First-principles data

YAuAl (space group F-43m)
functional: DFT-PBEsol
volume: 23.2 Å³ per atom

Hf4Co7Ge6 (space group #229)
functional: DFT-PBE
lattice constant a: 7.839 Å
density: 10.77 g/cm³
mean distance to the nearest neighbour: 2.511 Å

VNbO4 (space group #65), -0.5% biaxial strain parallel to (100)
functional: DFT-PBE
longest distance from Nb to its first shell of neighbours: 2.009 Å
strain normal to the (100) plane: 0.171 %

Sc5Al3N8 (space group #6)
functional: PET-OMat-S (machine-learned potential)
volume: 10.4 Å³ per atom

Rh (space group Fm-3m)
functional: DFT (LDA)
density: 12.92 g/cm³
mean distance to the nearest neighbour: 2.655 Å
lattice constant a: 3.754 Å
mean distance from the Rh site to its 12 nearest neighbours: 2.655 Å
experiment: density 12.48 g/cm³ (fcc), a = 3.803 Å (fcc)

Ni2GeSi (space group #26)
functional: DFT-r2SCAN
density of states within about 0.2 eV of the Fermi level: 0.278 states/eV per atom

ZrV3Si8 (space group Cm)
functional: DFT-r2SCAN
remark: doubtful: it includes the strain energy of another functional's geometry
energy of formation: -0.30 eV per atom

ZrTiAs2 (space group #187), ordered, space group P-6m2, 9% unlike pairs
functional: PET-OMat-S (machine-learned potential)
bulk modulus: 117 GPa